monoclinic PS2 in C2/m by PBEsol+D3(BJ) => lowest optical phonon frequency at Γ (imaginary shown as negative) -112.9 cm⁻¹
hexagonal AlIrTa in P-62m by MS1 => density of states within about 0.2 eV of the Fermi energy 0.378 states/eV per atom
tetragonal MgCaSF2 in P4mm, cell parameters taken from SrMgSF2 by GGA-PBEsol => calculated band-gap energy 3.12 eV
scheelite WCaO4, (001) in-plane biaxial strain of +1.5%, no out-of-plane cell relaxation by GGA-PBEsol => E(ε) − E(0) 3.544 meV/atom, mean biaxial stress (tension positive) 2.811 GPa
Ba3GeS5 in P-43m by GGA-PBEsol => atomic volume 31.1 Å³ per atom; vs observed: Ba3GeS5 (Pnma): volume 27.49 Å³/atom (296 K, diffraction)
monoclinic InYGe2O7 in C2, ε_biax = -2% in the (001) plane by HISS => calculated band-gap energy 5.95 eV
hexagonal CdCaPH in P63mc by SevenNet-0 (machine-learned potential) => elastic tensor component C44 23.55 GPa, VRH Poisson's ratio 0.302, longitudinal sound velocity v_l (polycrystalline) 4.537 km/s, isotropic aggregate V_S 2.416 km/s, elastic Debye temperature θ_D 300.8 K
tetragonal GaHf4Si in I422 by r2SCAN meta-GGA => calculated band-gap energy 0.00 eV
tetragonal Ga2MgSi2 in I4/mmm, cell parameters taken from MgGa2Al2 by GGA-PBEsol => density of states within about 0.2 eV of the Fermi energy 0.434 states/eV per atom
orthorhombic PtW in Pmma by DFT-LDA => density of states within about 0.2 eV of the Fermi energy 0.641 states/eV per atom, average Fermi velocity 4.115 10⁵ m/s
Mg2Zn2Se3Te in Cm by DFT-LDA => directionally averaged hole effective mass (harmonic mean) 0.250 m₀
orthorhombic GaAl3PNAs2 in Amm2 by HISS => ΔE_mix vs. Amm2 Al3GaN2As2 and Amm2 Al3GaP2As2 98.99 meV/atom